DFT results

With MACE-MPA-0+D3(BJ) (machine-learned potential), we obtain for ZrTiO4 (space group C2/m) a V/N of 13.3 Å3/atom. With DFT (PBE), we obtain for the monoclinic Nb2CN(100) surface (space group C2/m) (thickness t = 13.4 Å) a work function of 3.46 eV. Calculations on the tetragonal ordered W0.5Mo0.5Si2(110) surface (space group P4/mmm) (thickness t = 4.5 Å) with DFT-LDA yield a work function of 4.65 eV. Calculations on Sb substituting for Sn (site 5 of 5) in Si6GeSn5 (space group P3m1) (1 in 15) with PET-OMat-S (machine-learned potential) yield a substitutional energy of 0.44 eV. Calculations on the (110) surface of Fe2CoPd (space group P4/mmm) (3.8 Å film) with DFT (PBEsol) yield a work function of 4.75 eV. With DFT (PBEsol), we obtain for L12 Ni3Pd (space group Pm-3m) a bulk elastic modulus of 217 GPa. Calculations on a 2D form of 1T-platinum diselenide (space group P-3m1) (1-layer) with SCAN yield an E_vac − E_VBM of 5.90 eV. With r²SCAN+D3(BJ), we obtain for a 2D form of monoclinic ordered Hf0.75Zr0.25Se2 (space group C2/m) (2-layer) an EA of 5.06 eV. Experiment gives In0.25Ga0.75N (alloy, P63mc) a band gap of 2.55 eV (film, 105 nm, 295 K, optical transmission). Calculations on a neutral In monovacancy (VIn) in trigonal ordered In0.25Ga0.75N (space group P3m1) (supercell of 32 atoms) with DFT (r2SCAN) (remark: doubtful) yield a calculated maximum gap around the Fermi energy of 0.323 eV. With DFT (PBE), we obtain for the (110) surface of Li9Al4 (space group P-1) (4.3 Å film) an average nearest-neighbor distance ⟨dNN⟩ of 2.733 Å, a z_max − z_min of the slab's atomic positions of 4.257 Å and a minimum distance between any two atoms of 2.614 Å. Calculations on the (11-20) surface of SnSi2Ge3 (space group P3m1) (4.1 Å film, hydrogen-capped) with DFT (PBEsol) yield a calculated direct band gap of 1.974 eV. With DFT (PBE), we obtain for the trigonal MgCd2Te3(11-20) surface (space group P3m1) (thickness t = 7.0 Å) an EA of 3.69 eV. Calculations on a neutral interstitial H atom (H(i)) in cubic lithium antimonide (space group Fm-3m) (supercell of 32 atoms) with DFT (r2SCAN) yield a largest on-site spin moment of 0.155 μB. In the lab, the (110) surface of ZnTe (F-43m) shows a surface energy of 0.56 J/m² ((110) face, fracture energy, fracture experiments). Calculations on the (110) surface of ZnTe (space group F-43m) (17.3 Å film) with DFT (r2SCAN) yield an E_surf of 0.32 J m-2. Calculations on a 2D form of Pb5Ge3Se8 with PBEsol+SOC (remark: doubtful) yield an EA of 3.37 eV. Calculations on AuBiTe4 (space group P2/m) with PET-MAD-S 1.6 (machine-learned potential) yield a lowest zone-center optical phonon frequency (negative if imaginary) of 30.04 1/cm. With DFT (r2SCAN), we obtain for a neutral Cd monovacancy (VCd) in stannite copper cadmium tin sulfide (space group I-42m) (32-atom supercell, elemental reference states) an E_f of 2.28 eV. With HSE06@PBE, we obtain for a 2D form of monoclinic Bi3SbTe6 (space group Cm) (2-layer) (remark: doubtful) an EA of 4.23 eV. With PET-MAD-S 1.6 (machine-learned potential), we obtain for Bi substituting for Mg (site 2 of 3) in Mg5ZnO6 (space group Cmmm) (1 in 10) a substitutional energy of 8.27 eV. With PET-MAD-S 1.6 (machine-learned potential), we obtain for a neutral Sc vacancy in ScNbB2 (space group Pmn21) (32-atom cell, from the pure elements) an E_f of 4.04 eV. With mBJ, we obtain for a neutral Ge-on-Hf antisite defect (GeHf) in orthorhombic ordered HfSn0.5Ge0.5O4 (space group Cmmm) (supercell of 24 atoms) a calculated maximum gap around the Fermi energy of 3.565 eV and a calculated ε(lowest unoccupied) − ε(highest occupied) of 3.565 eV. With DFT (PBE), we obtain for a neutral Ni-on-As antisite defect (NiAs) in tetragonal SrNi2As2 (space group I4/mmm) (25-atom supercell, +3% in-plane biaxial strain, (001)-oriented in the ordered crystal's frame) a DOS near EF (about ±0.4 eV) of 0.669 states/eV per atom. Calculations on a neutral Si vacancy in Ge2SiN4 (space group Cc) (28-atom cell) with DFT-LDA yield a calculated maximum gap around the Fermi energy of 1.472 eV and a calculated ε(lowest unoccupied) − ε(highest occupied) of 0.000 eV. Calculations on the vacancy-ordered double perovskite cesium hexabromoplatinate(110) surface (thickness t = 7.5 Å) with DFT (r2SCAN) yield an E_vac − E_VBM of 6.67 eV. With PET-OMat-S (machine-learned potential), we obtain for SrAl2Ga2 (space group I4/mmm) a ΔE_mix vs. I4/mmm SrAl4 and I4/mmm SrGa4 of -41.92 meV per atom. Calculations on Cu replacing Co (CuCo) in orthorhombic cobalt ditelluride (1-in-8 replacement) with DFT (PBE) yield a substitutional energy of 0.53 eV. With PET-OMat-S+D3(BJ) (machine-learned potential), we obtain for a neutral interstitial H atom (H(i)) in trigonal LiPdO6Cl (space group P312) (27-atom supercell, elemental reference states) an E_f of -1.53 eV. Calculations on a neutral Al monovacancy (VAl) in rhombohedral ordered Sc0.75Al0.25N (space group R-3m) (32-atom supercell, elemental reference states) with DFT (PBEsol) yield an E_f of 8.16 eV. Calculations on a neutral Si-on-C antisite defect (SiC) (next to 3 Hf and 1 Si) in rhombohedral HfSiC2 (space group R3m) (28-atom supercell, elemental reference states) with WC (remark: doubtful: it includes the strain energy of another functional's geometry) yield an E_f of 2.07 eV. Calculations on a 2D form of 2H-tin disulfide (space group P-3m1) (1-layer) with revPBE+D3(BJ) yield a conduction-band effective mass of 0.38 m0. Calculations on orthorhombic K2NiAs2 (space group Cmcm) with DFT (PBE) (remark: doubtful: it includes the strain energy of another functional's geometry) yield a heat of formation of -0.38 eV atom⁻¹. With DFT-LDA, we obtain for Mo2Pt4NiSi5 (space group Pm) a DOS near EF (about ±0.4 eV) of 0.467 states/eV per atom.